{"formula": "Yb3Si5", "sg": "P31m, trigonal", "case": "Ge_Si (3-fold site), 1 in 15", "xc": "r2SCAN+SOC", "remark": "doubtful", "D(E) averaged from about 0.4 eV below to about 0.4 eV above E_F [states/eV per atom]": 3.537}
{"formula": "In3Ga5P7As", "sg": "Pmm2", "case": "Zn substituting for Ga (site 4 of 5), 1 in 10", "xc": "DFT-HSE06", "computed widest gap in the density of states around E_F [eV]": 1.391, "computed energy gap between occupied and unoccupied states [eV]": 0.000}
{"formula": "(010) NiMoB2 surface", "sg": "P2_1/m, monoclinic", "case": "9.1 Å film", "xc": "r2SCAN+rVV10", "D(E) averaged from about 0.2 eV below to about 0.2 eV above E_F [states/eV per atom]": 0.347}
{"formula": "RbSbS2", "sg": "P-1, triclinic", "xc": "DFT-HSE06", "computed widest gap in the density of states around E_F [eV]": 2.522, "computed energy gap between occupied and unoccupied states [eV]": 2.522}
{"formula": "beta-AuTi3", "case": "Ir_Au, 1 in 8", "xc": "OFR2", "D(E) averaged from about 0.4 eV below to about 0.4 eV above E_F [states/eV per atom]": 1.115}
{"formula": "Sc6As2PSb3", "sg": "C2/m", "xc": "optB88-vdW", "D(E) averaged from about 0.4 eV below to about 0.4 eV above E_F [states/eV per atom]": 0.228}
{"formula": "ordered NiSe1.5S0.5", "sg": "C2/m, monoclinic", "xc": "r2SCAN+rVV10", "D(E) averaged from about 0.4 eV below to about 0.4 eV above E_F [states/eV per atom]": 0.442}
{"formula": "MgSi2O5", "sg": "Cmcm, orthorhombic", "xc": "SevenNet-l3i5+D3(BJ) (machine-learned potential)", "average volume per atom [A^3/atom]": 10}
{"formula": "Hf5Al", "sg": "P-62m", "xc": "DFT-HSE06", "D(E) averaged from about 0.4 eV below to about 0.4 eV above E_F [states/eV per atom]": 0.484}
{"formula": "CaNi3", "sg": "R-3m", "xc": "DFT-r2SCAN", "computed bandgap energy [eV]": 0.0, "lab value": "band gap 0 eV (a metal, no gap)"}
{"formula": "FeMo3Nb4", "sg": "Pmmm, orthorhombic", "xc": "DFT-r2SCAN", "D(E) averaged from about 0.4 eV below to about 0.4 eV above E_F [states/eV per atom]": 0.707, "degree of spin polarisation around E_F [%]": 10.01, "maximum local spin moment [μB]": 1.870}
{"formula": "AlAsSiS", "sg": "P3m1, trigonal", "xc": "rVV10", "lowest q = 0 optical phonon frequency ν_opt (minus sign if imaginary) [cm⁻¹]": 82.45}
{"formula": "(100) In2Ni9La surface", "sg": "P4/mbm, tetragonal", "case": "12.3 Å film", "xc": "r2SCAN+rVV10", "magnetic moment [μ_B/atom]": 0.3}
{"formula": "PdAuBi6", "sg": "R-3", "xc": "r2SCAN+SOC", "average volume per atom [A^3/atom]": 29}
{"formula": "In2AuLa3Mg3", "sg": "P31m, trigonal", "case": "neutral V_La, 27-atom cell, from the pure elements", "xc": "DFT-HSE06", "remark": "doubtful: it includes the strain energy of another functional's geometry", "E_f [eV]": 3.4}
{"formula": "tetra-auricupride (CuAu)", "xc": "DFT-r2SCAN", "D(E) averaged from about 0.4 eV below to about 0.4 eV above E_F [states/eV per atom]": 0.259}